crystal; symmetry; system; experimental value; theory; remark; result
tetragonal Ba2VInAl2S8; P-42m; keeping the Sr2VInAl2S8 lattice; -; DFT-PBEsol; -; "shear modulus (Hill average) 16.75 GPa; Young's modulus (Hill average) 45.07 GPa; elastic constant C11 81.51 GPa; elastic constant C12 26.89 GPa; elastic constant C13 29.02 GPa; elastic constant C33 109.9 GPa"
tetragonal CuFePb; P4/nmm; -; -; rVV10; -; "density of states within about 0.2 eV of the Fermi level 0.634 states/eV per atom; spin polarisation near the Fermi level -32.07 %; shear modulus (Hill average) 27.42 GPa; Young's modulus (Hill average) 72.69 GPa; elastic constant C11 108.6 GPa; elastic constant C12 85.16 GPa"
Ti2PbN; R-3m; -; -; DFT-HSE06; -; lowest optical phonon at the zone centre (negative if imaginary) 80.41 cm⁻¹
tetragonal Sc2MnAgC; P4/mmm; +0.75% [001]/[110] shear strain; -; MACE-MPA-0 (machine-learned potential); -; "energy relative to the unstrained cell 0.128 meV/atom; shear stress 0.348 GPa"
tetragonal Cu5Zn4In; P4/mmm; +0.8% uniaxial strain parallel to [110]; -; DFT-PBEsol; -; volume 13.1 Å³/atom
trigonal Ba2EuSb2; P-3m1; -; -; DFT-r2SCAN; -; energy of formation -1.19 eV/atom
tetragonal Ni9ZnBi2; P4/mmm; -; -; DFT-PBEsol; -; "density of states within about 0.4 eV of the Fermi level 0.832 states/eV per atom; spin polarisation near the Fermi level -8.30 %; shear modulus (Hill average) 70.23 GPa; Young's modulus (Hill average) 185.7 GPa; elastic constant C11 257.0 GPa; elastic constant C12 127.6 GPa"
monoclinic C16H10ZnN4S4; C2; (010) in-plane biaxial strain of -1%; -; r²SCAN+D3(BJ); -; "longest distance from H to its first shell of neighbours 1.083 Å; strain normal to the (010) plane 1.805 %"
W3MoS8; Imm2; at 8 GPa; Mo0.25W0.75S2 (alloy, P63/mmc): band gap 2.27 eV (1 layer, 300 K, scanning tunnelling spectroscopy); DFT-HSE06; -; theoretical band gap 1.09 eV
triclinic ordered RbSbTe0.5Se1.5; P1; -; -; DFT-HSE06; -; theoretical band gap 1.95 eV
SbIn3O6; P21/m; -; -; DFT-r2SCAN; -; energy of formation -1.62 eV/atom
tetragonal TaW7; P4/mmm; (100) in-plane biaxial strain of -1%; -; DFT-r2SCAN; -; "density of states within about 0.2 eV of the Fermi level 0.323 states/eV per atom; energy relative to the unstrained cell 5.651 meV/atom; mean in-plane stress, positive in tension -5.637 GPa"
RhCo2Ir2Al5; P4/mmm; -; -; DFT-HSE06; doubtful; "shear modulus (Hill average) 126.2 GPa; Young's modulus (Hill average) 310.2 GPa; elastic constant C11 363.4 GPa; elastic constant C12 103.2 GPa; elastic constant C13 121.2 GPa; elastic constant C33 302.3 GPa"
LaNbO4; I41/amd; -; LaNbO4 (monoclinic fergusonite, C2/c): band gap 4.35 eV (powder, UV-vis diffuse reflectance); DD-r²SCANH; -; theoretical smallest direct gap 6.914 eV
monoclinic Sb2AsS2; C2/m; -; -; MN12-SX; -; theoretical smallest direct gap 1.049 eV
Na2MgH4; I4/mmm; -; -; MACE-MPA-0 (machine-learned potential); -; "shear modulus (Hill average) 23.98 GPa; Young's modulus (Hill average) 59.68 GPa; elastic constant C11 66.64 GPa; elastic constant C12 24.50 GPa; elastic constant C13 24.75 GPa; elastic constant C33 68.81 GPa"